Computed values

According to r2SCAN meta-GGA, tetragonal In6Ir [P4/mmm] has a cell length a of 4.589 Å, a cell length c of 7.996 Å, a crystal density of 8.688 g/cm^3, a mean distance to the closest neighbouring atom of 2.902 Å, a distance from indium to the closest atom in its first coordination shell of 2.765 Å and a first-shell In bond distance (max.) of 3.360 Å.
According to MS2, orthorhombic Ta2HfC3 [Immm] has a density of electronic states g(E) within roughly 0.2 eV on either side of the Fermi level of 0.272 states/eV per atom.
At the r2SCAN meta-GGA level, PbNb2GaSb2 [P-4m2] (on the lattice of GeNb2GaSb2) shows a density of electronic states g(E) within roughly 0.2 eV on either side of the Fermi level of 0.340 states/eV per atom.
According to HISS, ZnSiSb2 [Pna21] has a theoretical bandgap of 1.16 eV.
At the DFT-LDA level, cubic AuPd6Pt [Fm-3m] shows a theoretical bandgap of 0.00 eV.
According to r2SCAN meta-GGA, Pb2MgSn2S5 [R-3m] has a crystal density of 5.763 g/cm^3, a mean distance to the closest neighbouring atom of 2.857 Å, a cell length a of 4.068 Å, a cell length c of 50.45 Å and an average of the 6 shortest interatomic distances from the Mg site of 2.721 Å.
According to HSE06 hybrid DFT, orthorhombic PbSi2Ge3 [Imm2] (on the lattice of SnSi2Ge3) (remark: doubtful) has a theoretical bandgap of 0.29 eV.
In the lab, In0.5Al0.5P (zincblende random alloy, F-43m) shows a smallest direct gap of 2.6 eV (film, low-temperature optical absorption). At the HSE06 hybrid DFT level, InAlP2 [P-4m2] (at 0.5 GPa) shows a theoretical lowest direct band-gap energy E_dir of 2.123 eV.
At the PET-OMAD-S (machine-learned potential) level, rhombohedral ordered Mg0.4Zn0.6S0.8Se0.2 [R3m] (on the lattice of Mg2Cd3S4Se) shows a minimum optical phonon frequency ω_min at the Γ point (imaginary modes negative) of 38.36 1/cm.
According to r2SCAN-L, monoclinic ordered Sr0.5Ca0.5PbTe0.5Se0.5S [Pm] has a conduction-band effective mass of 0.28 m0.
At the r2SCAN+rVV10 level, tetragonal NiCrBaAs2 [I-4m2] (remark: doubtful) shows an average volume per atom of 20.7 Å³/atom.
At the r2SCAN meta-GGA level, 2H-CuScO2 (-1% uniaxial strain along [1-100]) shows a mean strain normal to the load axis of 0.221 %.